First-principles data

Experimentally, Si (Cmcm) at ambient pressure has a smallest direct gap of 1.39 eV (powder, optical absorption edge). HSE06@PBE gives open-framework Si (Si24) (under 2 GPa) a calculated direct band gap of 1.092 eV.

GFN1-xTB (tight binding) predicts that In4PAs3 (R3m) has a single-crystal elastic constant C44 of 13.24 GPa, a Poisson's ratio (Voigt–Reuss–Hill average) of 0.371, a Vickers hardness H_V from an empirical formula of 2.394 GPa, a polycrystalline P-wave velocity of 3.792 km s⁻¹, a polycrystalline shear wave velocity of 1.719 km s⁻¹ and a Debye temperature from elastic wave velocities of 190.8 K.

Experiment gives WS2 (single layer, P63/mmc) a hole mass of 0.4 m_e (monolayer, film, 110 K, ARPES). DFT-LDA predicts that WS2 (P6_3/mmc, hexagonal) (+1.5% uniaxial deformation along [1-100]) has a hole conductivity effective mass (directional harmonic mean) of 0.612 m_e, a strain energy E_s of 2.767 meV atom⁻¹ and a uniaxial tensile stress (negative in compression) of 3.612 GPa.

r2SCAN meta-GGA predicts that Ga2Al2PAs3 (P-4m2) (+1% biaxial strain in the (001) plane, other dimensions held) has an ε_s of 12.

PET-MAD-S 1.6 (machine-learned potential) predicts that ZrTiSi4 (F222) (+3% shear strain between [100] and [010]) has a strain energy E_s of 2.869 meV atom⁻¹ and a τ of 2.056 GPa.

DFT (PBE) gives RuNiSnSi (Pmn2_1, orthorhombic) (+1.6% (100) biaxial strain) a V/N of 16 Å³ per atom.

DFT-LDA predicts that SnGe2C3 (Cm, monoclinic) has a calculated E_gap of 1.4 eV.

SCAN predicts that MgAu3 (Pm-3m, cubic) (remark: doubtful) has a mean magnitude of the group velocity on the Fermi surface of 10.49 10⁵ m/s.